DFT results

## Ba2La2Ag2SeS5 [Cm, monoclinic]
HSE06 results
computed bandgap: 2.1 eV

## intermetallic AgSn2 [C2/m, monoclinic]
LDA (VWN) results
computed bandgap: 0.0 eV

## SnPb3S3Se [Cm, monoclinic]
HSE06 results
computed bandgap: 0.3 eV

## SrAs2Se2S2 [P1, triclinic]
optB88-vdW results
computed bandgap: 1.0 eV

## ordered In0.5Ga0.5Sb [P-4m2, tetragonal], applied [110]–[001] shear of +5.4%
PBEsol results
computed bandgap: 0.0 eV
measured: unstrained In0.5Ga0.5Sb (alloy, F-43m): band gap 0.43 eV

## WReS3Te [P3m1, trigonal]
HSE06+D3(BJ) results
computed bandgap: 0.0 eV

## InGaBP3 [P3m1, trigonal], biaxially strained by +1% in the (0001) plane, cell otherwise fixed
HSE06 results
computed bandgap: 0.8 eV

## yttrium copper antimonide YCu5Sb [P4/mmm, tetragonal]
v2-sregTM results
computed bandgap: 0.0 eV

## zirconium zinc silicide Zr2ZnSi2 [C2/c, monoclinic]
HSE06 results
computed bandgap: 0.0 eV

## cadmium mercury zinc sulfide Cd2HgZnS4 [Cm, monoclinic]
LDA results
computed bandgap: 0.5 eV

## rubidium lithium antimonide RbLi2Sb [Amm2, orthorhombic]
CAM-B3LYP results
computed bandgap: 3.4 eV

## In2Al2AsBi3 [P-4m2], on the lattice of In2Al2AsSb3
HSE06 results
computed bandgap: 0.0 eV

## hexagonal zirconium(II) oxide, under uniaxial strain of +0.8% in the [1-100] direction
HSE06 results
computed bandgap: 0.0 eV

## Pd [Fm-3m], +1.5% biaxial strain in the (111) plane, other dimensions held
HSE06 results
computed bandgap: 0.0 eV
measured: unstrained Pd (Fm-3m): band gap 0 eV (a metal, no gap)

## intermetallic PtRh2Zn [Cmmm, orthorhombic]
HSE12 results
computed bandgap: 0.0 eV

## GeCd2Zn3O6 [R3, rhombohedral]
HSE06 results
computed bandgap: 2.5 eV

## ordered AlP0.75As0.25 [Pmm2, orthorhombic]
HSE06 results
computed bandgap: 2.0 eV

## ZrWSn2Se4S4 [P-1, triclinic]
HSE06 results
computed bandgap: 0.0 eV

## AgCdAsS4 [I-4], on the lattice of AgZnAsS4
evGW0@r2SCAN results
computed bandgap: 2.8 eV

## ordered Sc0.75In0.25N [C2/m, monoclinic]
WC results
computed bandgap: 0.9 eV

## cassiterite (tin(IV) oxide), under uniaxial strain of +1.6% in the [110] direction
BEEF-vdW results
computed bandgap: 0.6 eV
measured: unstrained SnO2 (P42/mnm): band gap 3.6 eV (300 K, optical)

## beryllium telluride [F-43m, cubic]
DD-r2SCANH results
computed bandgap: 3.0 eV
measured: band gap 2.8 eV (zinc blende, 300 K, indirect, optical reflection)

## silver rubidium sulfide Ag3RbS2 [P-4m2, tetragonal], at p = 0.5 GPa
HSE06 results
computed bandgap: 0.4 eV

## TiNbTaN3 [Cm]
HSE06 results
computed bandgap: 0.0 eV